platinum thorium selenide PtThSe [P4/nmm, no. 129] / anisotropic Eliashberg theory in PBEsol / superconducting critical temperature T_c (anisotropic Migdal–Eliashberg): 0.0 K
Rh-Ir-Sn compound Rh2IrSn3 [Amm2, no. 38] / r2SCAN meta-GGA / net magnetization: 0.0 μB per atom
hexagonal mercuric oxide / r2SCAN meta-GGA / V/N: 17 Å^3/atom [experimental value: HgO (Imm2): volume 16.13 Å³/atom (diffraction)]
La4BC5 [Cmmm, no. 65] / r2SCAN meta-GGA / ΔH_f: -0.3 eV/atom
mercury selenide Hg9Se [R-3m, no. 166] / the learned potential PET-MAD, at its own relaxed structure and not DFT's / volume V from ML-potential-only geometry optimization: 27.02 Å^3/atom / formation energy after relaxation with a machine-learned potential only: -0.024 eV/atom / MLIP hull distance at the MLIP-optimized geometry: 29 meV atom⁻¹
magnesium thiocyanate [P2_1/c, no. 14] / r2SCAN, of the electrons alone, at long wavelengths / refr. index: 1.832 / optical anisotropy Δn: 0.517
LiNbO3-type MgTiO3 [R3c] / r2SCAN meta-GGA / high-frequency dielectric constant: 4.69 / lowest optical phonon frequency at Γ: 250 cm^-1 / highest zone-centre vibrational frequency including the LO shift: 834 cm^-1 / average polar-mode frequency ⟨ω⟩: 306 cm^-1
BiSb2TeBr [R3m, no. 160] / rev-vdW-DF2 / V/N: 34 Å^3/atom